Relaxed structures from a DFT study of Sr on Ga's site in ZnInGaO4 (R3m)

They can include metastable forms and reference structures, such as a clean host or a free molecule. Learned potentials proposed many of the starting structures, and made any amorphous part.

A periodic cell (Ga8In9O36SrZn9, charge +1), relaxed in r2SCAN with forces of up to 0.17 eV/Å left:
63
Lattice="-4.966 -8.6013 0 4.966 -8.6013 0 -1.6553 -4.7785 8.5883" pbc="T T T"
Zn 1.525 -8.575 0.05
Zn -1.687 -14.309 0.068
O 1.667 -12.46 0.116
Zn -0.034 -11.46 0.072
Zn -4.895 -8.632 0.085
Zn -3.326 -5.822 0.055
O -0.069 -15.319 0.503
O -1.603 -6.766 0.535
O 0.073 -3.958 0.55
O -1.72 -12.41 0.552
O -3.262 -9.595 0.618
O -0.072 -9.508 0.578
O 1.635 -6.704 0.57
O 3.607 -10.099 0.687
O 3.886 -10.748 2.038
O 0.018 -17.071 2.434
O 1.67 -14.479 2.38
O -0.123 -11.385 2.421
O 1.748 -8.642 2.358
Ga 0.012 -15.207 2.548
O -1.667 -14.318 2.492
Ga -1.636 -12.406 2.533
Sr 1.991 -12.211 2.505
Ga -0.043 -9.547 2.536
Ga -1.658 -6.733 2.496
Ga 1.648 -6.684 2.519
O 0.002 -5.749 2.544
Ga 0.17 -3.854 2.451
O -3.257 -11.464 2.62
Ga -3.34 -9.55 2.554
O -1.68 -8.616 2.677
Ga 3.4 -9.196 2.959
O -0.254 -3.741 4.321
O -3.326 -15.353 4.444
O -1.695 -6.624 4.441
O -0.049 -15.309 4.513
O -1.64 -12.449 4.503
O 0.081 -9.557 4.465
O -3.468 -9.541 4.476
O -1.702 -18.175 4.701
O 1.639 -12.399 4.766
In -1.668 -8.609 5.341
In -3.377 -11.475 5.424
In -1.688 -14.342 5.546
In -0.058 -5.721 5.457
In 1.614 -14.335 5.58
In -0.04 -11.471 5.635
In 1.578 -8.568 5.708
In -0.047 -17.204 5.809
In 3.238 -11.51 5.853
O -3.408 -13.367 6.508
O -1.726 -10.479 6.532
O -3.244 -7.656 6.485
O -4.954 -10.617 6.638
O -0.111 -7.61 6.578
O -1.745 -16.181 6.668
O -0.044 -13.441 6.728
O 1.561 -10.454 6.716
O -1.651 -4.874 6.724
Zn -3.186 -8.016 8.32
Zn -3.352 -13.403 8.469
Zn -1.652 -10.614 8.475
Zn -0.003 -7.634 8.515

A periodic cell (Ga24In25O100SrZn25, charge +1), relaxed in r2SCAN:
175
Lattice="-8.2766 -4.7785 8.5883 0 9.557 8.5883 -8.2766 4.7785 -8.5883" pbc="T T T"
Ga -6.631 3.838 -6.056
O -8.283 4.783 -6.082
Ga -9.926 3.825 -6.045
Ga -8.273 6.685 -6.045
O -9.945 3.82 -4.102
O -6.653 3.797 -4.119
O -8.294 6.687 -4.094
In -4.953 4.765 -3.139
In -6.626 7.644 -3.065
In -13.251 1.911 -3.019
In -9.946 1.904 -3.043
In -6.631 1.902 -3.036
In -3.309 1.913 -3.022
In -11.607 4.776 -3.021
In -8.311 4.759 -2.999
In -9.941 7.637 -3.022
In -8.28 10.503 -3
O -6.586 5.717 -2.107
O -8.289 2.803 -2.001
O -11.6 2.863 -1.979
O -4.968 2.877 -1.995
O -9.976 5.754 -1.984
O -8.255 8.574 -1.907
Zn -6.531 5.353 -0.263
Zn -4.924 2.749 -0.051
Zn -16.546 0.008 0.007
Zn -9.972 -0.012 0.022
Zn -3.287 -0.015 0.042
Zn -8.316 2.765 0.011
Zn -14.897 2.865 0.002
Zn -11.609 2.86 -0.012
Zn -9.969 5.707 0.01
Zn -8.448 8.694 0.008
Zn -6.629 -0.021 0.054
O -8.276 4.72 0.18
O -11.628 4.753 0.546
O -13.259 1.894 0.572
O -9.996 1.878 0.552
O -6.576 1.891 0.551
O -3.272 1.895 0.577
O -4.888 4.66 0.567
O -9.98 7.668 0.554
O -8.276 10.553 0.559
O -6.323 7.128 0.666
O -6.112 6.449 2.017
O -8.214 8.596 2.357
Ga -4.955 -0.974 2.543
Ga -11.59 -0.946 2.533
O -9.95 -0.023 2.536
O -6.606 -0.049 2.514
O -3.307 -0.013 2.512
Ga -6.619 1.847 2.535
Ga -13.235 1.921 2.528
Ga -9.944 1.882 2.545
Ga -3.298 1.895 2.538
O -8.276 2.654 2.451
O -14.901 2.864 2.541
O -11.584 2.871 2.521
O -1.648 2.862 2.527
Ga -4.776 4.743 2.47
Ga -14.893 4.767 2.541
Ga -11.624 4.777 2.544
Ga -1.586 4.757 2.544
Sr -7.996 4.938 2.523
O -13.27 5.723 2.548
O -10.106 5.824 2.47
Ga -9.995 7.66 2.544
O -4.93 8.734 2.484
Ga -11.589 10.516 2.538
Ga -8.287 10.544 2.533
Ga -4.94 10.61 2.545
O -9.934 11.47 2.533
O -6.623 11.477 2.516
Ga -8.288 -0.954 2.555
O -13.246 0.004 2.574
O -4.958 2.846 2.557
O -3.208 5.731 2.585
Ga -13.243 7.627 2.552
Ga -3.31 7.649 2.566
O -11.613 8.625 2.564
Ga -6.56 8.01 2.919
O -5.155 4.884 4.346
O -11.572 -0.975 4.485
O -8.279 -0.965 4.495
O -4.97 -0.967 4.485
O -13.23 1.939 4.475
O -9.946 1.916 4.516
O -6.643 1.9 4.498
O -3.32 1.916 4.477
O -14.916 4.774 4.512
O -11.609 4.769 4.529
O -1.637 4.759 4.512
O -13.257 7.631 4.498
O -9.874 7.671 4.495
O -3.378 7.67 4.502
O -8.269 10.433 4.467
O -11.598 10.525 4.485
O -4.977 10.49 4.512
O -6.648 7.628 4.675
O -8.266 4.797 4.792
In -4.995 2.859 5.495
In -3.338 5.737 5.489
In -11.599 8.601 5.524
In -8.28 -2.868 5.577
In -9.936 0.001 5.559
In -6.626 -0.008 5.567
In -8.299 2.848 5.633
In -11.603 2.861 5.585
In -13.258 5.721 5.58
In -9.962 5.732 5.629
In -14.903 8.6 5.563
In -1.653 8.598 5.565
In -8.323 8.621 5.718
In -4.948 8.623 5.711
In -6.657 5.712 5.831
O -9.937 -1.911 6.626
O -6.628 -1.918 6.625
O -11.614 0.931 6.616
O -8.284 0.934 6.642
O -4.98 0.96 6.609
O -3.372 3.856 6.557
O -14.911 6.691 6.627
O -11.605 6.709 6.625
O -1.686 6.682 6.601
O -13.251 9.551 6.609
O -9.992 9.571 6.643
O -13.293 3.804 6.685
O -9.994 3.792 6.695
O -6.559 3.756 6.694
O -4.938 6.665 6.67
O -6.622 9.57 6.673
O -3.281 9.567 6.657
O -8.328 6.739 6.75
Zn -3.365 3.826 8.535
Zn -9.908 -1.914 8.587
Zn -11.541 0.943 8.556
Zn -8.262 0.943 8.603
Zn -4.971 0.946 8.57
Zn -13.146 3.833 8.629
Zn -9.928 3.807 8.637
Zn -14.884 6.721 8.583
Zn -11.589 6.696 8.584
Zn -1.679 6.712 8.563
Zn -13.244 9.562 8.568
Zn -6.617 3.781 8.655
Zn -8.31 6.684 8.702
Zn -4.953 6.673 8.65
O -13.25 5.743 9.146
O -4.949 8.59 9.149
O -8.268 -2.867 9.16
O -9.917 -0.011 9.164
O -6.619 -0.011 9.159
O -11.577 2.82 9.215
O -8.285 2.849 9.187
O -4.948 2.846 9.182
O -9.975 5.711 9.195
O -6.623 5.714 9.162
O -3.286 5.713 9.158
O -14.888 8.613 9.161
O -11.622 8.588 9.164
O -8.303 8.615 9.179
O -1.636 8.59 9.16
O -8.252 0.951 11.127
Ga -8.275 2.859 11.149
O -9.934 3.813 11.147
O -6.621 3.812 11.113
Ga -6.624 5.724 11.136
O -11.572 6.711 11.133
O -8.282 6.682 11.094
O -4.967 6.678 11.085
Ga -9.936 5.725 11.153
O -8.285 2.857 13.092
O -9.935 5.727 13.091
O -6.632 5.734 13.077
O -8.278 4.773 15.215

A periodic cell (Ga8In9O36SrZn9, charge +1), relaxed in HSE06 with forces of up to 0.23 eV/Å left:
63
Lattice="-4.966 -8.6013 0 4.966 -8.6013 0 -1.6553 -4.7785 8.5883" pbc="T T T"
Zn -0.028 -11.47 0.037
Zn 1.478 -8.534 0.015
Zn -3.324 -5.829 0.038
Zn -1.669 -14.316 0.054
Zn -4.886 -8.631 0.069
O 1.661 -12.478 0.155
O -0.056 -15.334 0.517
O -1.609 -6.762 0.531
O -1.7 -12.419 0.551
O -3.277 -9.593 0.621
O -0.059 -9.526 0.576
O 1.648 -6.692 0.578
O 0.044 -3.942 0.57
O 3.588 -10.089 0.686
O 3.791 -10.729 1.99
O 1.675 -14.506 2.409
O 1.726 -8.609 2.388
O 0.01 -17.087 2.481
O -1.654 -14.319 2.509
Ga -1.638 -12.408 2.535
Sr 1.963 -12.24 2.508
O -0.134 -11.38 2.454
Ga -0.046 -9.549 2.54
Ga -1.653 -6.742 2.503
Ga 1.653 -6.674 2.534
O 0.004 -5.756 2.529
Ga 0.162 -3.859 2.467
Ga 0.017 -15.227 2.559
O -3.263 -11.472 2.575
Ga -3.331 -9.556 2.555
O -1.674 -8.617 2.627
Ga 3.369 -9.202 2.941
O -0.233 -3.749 4.327
O -3.327 -15.33 4.463
O -0.039 -15.297 4.524
O -1.659 -12.438 4.514
O -3.42 -9.557 4.474
O 0.067 -9.544 4.477
O -1.675 -6.646 4.457
O -1.7 -18.168 4.688
O 1.644 -12.401 4.771
In -1.661 -8.609 5.381
In -1.683 -14.335 5.543
In -3.362 -11.467 5.458
In -0.057 -5.727 5.474
In 1.626 -14.339 5.572
In -0.035 -11.466 5.622
In -0.033 -17.202 5.743
In 1.585 -8.567 5.697
In 3.245 -11.505 5.824
O -3.404 -13.366 6.516
O -1.707 -10.484 6.548
O -3.256 -7.662 6.477
O -1.722 -16.189 6.637
O -4.958 -10.598 6.611
O -0.091 -7.615 6.59
O -0.04 -13.426 6.7
O 1.576 -10.457 6.697
O -1.649 -4.863 6.703
Zn -3.218 -8.001 8.319
Zn -3.353 -13.406 8.492
Zn -1.653 -10.599 8.505
Zn -0.002 -7.647 8.538

A periodic cell (Ga8In9O36SrZn9, charge +1), relaxed in DD-RSH-CAM with forces of up to 0.18 eV/Å left:
63
Lattice="-4.966 -8.6013 0 4.966 -8.6013 0 -1.6553 -4.7785 8.5883" pbc="T T T"
Zn -0.033 -11.469 0.031
Zn 1.461 -8.521 0.012
Zn -3.325 -5.827 0.038
Zn -1.668 -14.318 0.054
Zn -4.873 -8.631 0.076
O 1.659 -12.479 0.174
O -0.055 -15.338 0.527
O -1.607 -6.759 0.536
O -1.701 -12.423 0.557
O -3.275 -9.591 0.63
O -0.058 -9.523 0.582
O 1.645 -6.688 0.585
O 0.034 -3.933 0.579
O 3.587 -10.095 0.713
O 3.758 -10.748 1.999
O 1.675 -14.529 2.406
O -0.155 -11.368 2.449
O 1.723 -8.6 2.399
O 0.005 -17.098 2.49
O -1.652 -14.32 2.504
Ga -1.646 -12.408 2.535
Sr 1.929 -12.259 2.517
Ga -0.051 -9.547 2.541
Ga -1.651 -6.743 2.505
Ga 1.654 -6.67 2.537
O 0.006 -5.755 2.522
Ga 0.16 -3.859 2.471
Ga 0.016 -15.239 2.558
O -3.268 -11.473 2.562
Ga -3.324 -9.557 2.559
O -1.672 -8.613 2.619
Ga 3.361 -9.215 2.927
O -0.215 -3.755 4.334
O -3.325 -15.321 4.462
O -0.034 -15.29 4.521
O -1.659 -12.437 4.511
O -3.403 -9.562 4.471
O 0.063 -9.542 4.476
O -1.667 -6.648 4.459
O -1.695 -18.162 4.676
O 1.648 -12.405 4.782
In -1.655 -8.607 5.384
In -1.679 -14.335 5.535
In -3.354 -11.464 5.464
In -0.054 -5.729 5.477
In 1.631 -14.341 5.573
In -0.031 -11.464 5.621
In -0.029 -17.202 5.718
In 1.591 -8.568 5.682
In 3.25 -11.504 5.812
O -3.399 -13.365 6.509
O -1.697 -10.485 6.546
O -3.259 -7.666 6.472
O -1.715 -16.193 6.621
O -4.96 -10.592 6.598
O -0.079 -7.617 6.585
O -0.043 -13.424 6.69
O 1.587 -10.453 6.688
O -1.643 -4.861 6.699
Zn -3.23 -7.984 8.323
Zn -3.349 -13.402 8.499
Zn -1.653 -10.585 8.518
Zn -0.002 -7.651 8.545

A periodic cell (Ga8In9O36SrZn9, charge +1, net moment 2 μB), relaxed in DD-RSH-CAM:
63
Lattice="-4.966 -8.6013 0 4.966 -8.6013 0 -1.6553 -4.7785 8.5883" pbc="T T T"
Zn -4.957 -8.61 0.021
Zn 1.652 -8.578 0.001
Zn -3.293 -5.962 0.017
Zn 3.285 -5.75 0.001
Zn 0.007 -5.742 0.003
Zn -1.452 -2.773 0.016
O 1.646 -12.422 0.142
O -0.053 -15.312 0.535
O -1.704 -12.463 0.533
O 0.005 -9.502 0.533
O 3.298 -9.506 0.535
O -3.301 -9.567 0.588
O -1.591 -6.73 0.558
O 1.648 -6.69 0.592
O 0.064 -3.865 0.557
O 1.655 -14.646 2.403
O -0.265 -11.319 2.406
O 3.576 -11.318 2.401
O 0.004 -17.208 2.526
O -1.642 -14.336 2.532
Ga -1.715 -12.419 2.531
Sr 1.651 -12.424 2.495
Ga -3.308 -9.562 2.547
Ga -0.037 -9.513 2.532
O 1.659 -8.618 2.533
Ga 1.655 -6.693 2.537
O -0.008 -5.733 2.549
Ga -0.023 -15.351 2.551
O -3.307 -11.466 2.56
Ga 3.347 -9.513 2.551
O -1.659 -8.611 2.56
Ga -1.63 -6.753 2.552
Ga 0.064 -3.818 2.551
O -1.657 -18.184 4.525
O -3.307 -15.297 4.47
O 0.018 -15.282 4.526
O -4.997 -12.422 4.518
O -1.634 -12.429 4.506
O -3.324 -9.553 4.497
O 0.011 -9.579 4.507
O -1.676 -6.669 4.519
O 1.658 -12.428 4.763
In -0.006 -17.202 5.546
In -1.661 -14.333 5.52
In -3.312 -11.477 5.518
In -1.652 -8.6 5.518
In 1.648 -8.603 5.519
In 0.004 -5.74 5.527
In 1.661 -14.436 5.696
In -0.105 -11.412 5.659
In 3.4 -11.428 5.696
O -1.677 -16.238 6.58
O -3.316 -13.383 6.575
O 0.015 -13.359 6.594
O -4.917 -10.497 6.645
O -1.711 -10.484 6.61
O 1.643 -10.543 6.594
O -3.302 -7.7 6.644
O -0.002 -7.644 6.575
O -1.649 -4.785 6.624
Zn -1.864 -16.131 8.532
Zn -3.313 -13.386 8.551
Zn 0.001 -7.647 8.551
